DFT results

* Hf3Ni2Si3 [Cmcm]: r²SCAN, at 300 K with vibrations r2SCAN volume at 300 K including vibrational effects 15.19 Å^3/atom [measured: volume = 15.35 Å³/atom (diffraction)]
* hexagonal TaN [#189]: r²SCAN, at 300 K with vibrations r2SCAN volume at 300 K including vibrational effects 11.44 Å^3/atom [measured: volume = 11.34 Å³/atom (diffraction)]